PtNi2 in Immm, -1% uniaxial strain along [100] by MEAM (force field) → atomic volume 12.3 Å³/atom
rock salt LuN by rev-vdW-DF2 → atomic volume 13.2 Å³/atom [lab value: volume 13.53 Å³/atom (diffraction)]